## Heusler Fe₂SnTi, strained +1.8% in shear between [001] and [110]
DFT (LDA) results
lowest optical phonon at the zone centre (negative if imaginary): 236.2 cm⁻¹

## Li4NCl (space group R-3m), -1% biaxial strain in the (0001) plane
DFT (LDA) results
energy relative to the unstrained cell: 1.095 meV/atom
mean in-plane stress, positive in tension: -1.336 GPa

## BaPtZn (space group P63/mmc), +1% uniaxial strain along [11-20]
DFT-r2SCAN results
mean transverse strain: -0.407 %

## Al₄Ba (space group I4/mmm, No. 139)
DFT (LDA) results
formation energy: -0.27 eV/atom
measured: formation enthalpy -28 kcal/mol (298 K)

## wurtzite-derived Mg₂N₃P, uniaxial strain ∥ [001]: -0.5%
SCAN+rVV10 results
volume: 10.6 Å³/atom
measured: unstrained Mg2N3P (Cmc21): volume 10.87 Å³/atom (diffraction)

## Y3GaSe2 (space group Immm)
DFT-r2SCAN results
lowest optical phonon at the zone centre (negative if imaginary): 95.96 cm⁻¹

## CuGa₂LiSe₄ (space group I-42m, No. 121), uniaxial strain ∥ [100]: +1%
DFT-PBEsol results
energy relative to the unstrained cell: 0.280 meV/atom
uniaxial stress, positive in tension: 0.414 GPa

## GaSiSr (space group Pmmm, No. 47)
optB88-vdW results
density of states within about 0.2 eV of the Fermi level: 0.390 states/eV per atom

## SSbTi₂ (space group R3m, No. 160)
DFT (LDA) results
density of states within about 0.2 eV of the Fermi level: 0.702 states/eV per atom
mean Fermi velocity: 3.621 10⁵ m/s

## Cu₂IrTi (space group Fm-3m, No. 225)
PET-OMat-S (machine-learned potential) results
volume: 13.6 Å³/atom

## AlAs₂Ga₂N (space group P3m1, No. 156), same cell size and shape as In₂AlNAs₂
DFT-PBEsol results
density of states within about 0.2 eV of the Fermi level: 0.126 states/eV per atom

## BeK₂P₂Rb₂ (space group R3m, No. 160)
M05 results
calculated band gap: 2.72 eV